Simulation summary

Bi2Se3 (Pnma) | LDA (remark: doubtful: it includes the strain energy of another functional's geometry) | formation energy: -0.3 eV/atom; vs experiment: Bi2Se3 (R-3m): formation enthalpy -139 kJ/mol, or -0.289 eV per atom (at 298 K, by electromotive force measurements)
Li4GeO4 (Cmcm) | rSCAN (remark: doubtful: it includes the strain energy of another functional's geometry) | formation energy: -2.2 eV/atom
LiAgTa2O6 (R32) | LDA | formation energy: -2.6 eV/atom
ZrTiGe2Si2 (C2) | PBEsol | formation energy: -0.6 eV/atom
Cs5Sr2Bi3 (I4/mmm) | PBE | formation energy: -0.5 eV/atom
2H-GaAs | PBEsol | formation energy: -0.3 eV/atom; vs experiment: GaAs (F-43m): formation enthalpy -71 kJ/mol (298 K)
Lu2AlGaO6 (R3) | PBE | formation energy: -2.9 eV/atom
KNaAlGaTe4 (I222) | PBE | formation energy: -0.7 eV/atom
SiGe2S6 (C2) | r²SCAN (remark: doubtful: it includes the strain energy of another functional's geometry) | formation energy: -0.4 eV/atom
CsK3Tl4O4 (P1) | r²SCAN | formation energy: -1.1 eV/atom
CdZnW2O8 (P2) | TPSS (remark: doubtful: it includes the strain energy of another functional's geometry) | formation energy: -1.8 eV/atom
YTaBr7Cl (P1) | PET-OMat-S+D3(BJ) (machine-learned potential) | formation energy: -1.6 eV/atom
ZrTe5, sheet | PET-OMAD-S (machine-learned potential) | formation energy: -0.5 eV/atom
FeCoPdNi (Pmmm) | MACE-MPA-0 (machine-learned potential) | formation energy: 0.0 eV/atom
Hf3Zr2SnO2 (C2) | MACE-MPA-0 (machine-learned potential) | formation energy: -1.4 eV/atom
Ga4YInAl4N10 (Pm) | PBEsol | formation energy: -0.7 eV/atom
CuSnO2 (P4mm), ultrathin sheet, 1 layer | PBE+D3(BJ) | formation energy: -0.7 eV/atom
TiTa3NbC5 (Imm2) | LDA (remark: doubtful: it includes the strain energy of another functional's geometry) | formation energy: -0.8 eV/atom
Ti3Mo3C4Si2 (P3m1) | PBE (remark: doubtful: it includes the strain energy of another functional's geometry) | formation energy: -0.5 eV/atom
BiBr3 (C2/m) | PET-OMat-S (machine-learned potential) (remark: doubtful: it includes the strain energy of another functional's geometry) | formation energy: -0.9 eV/atom; vs experiment: BiBr3 (P21/c): formation enthalpy -276.1 kJ/mol (298 K)
ScGeSbTe4 (R3m) | LDA | formation energy: -0.3 eV/atom
Al4Sb3As (P-43m) | PBE | formation energy: -0.2 eV/atom
Mg2In3AlO8 (R-3m) | PBEsol | formation energy: -2.2 eV/atom
AuCuSn8 (C222) | r²SCAN (remark: doubtful: it includes the strain energy of another functional's geometry) | formation energy: 0.1 eV/atom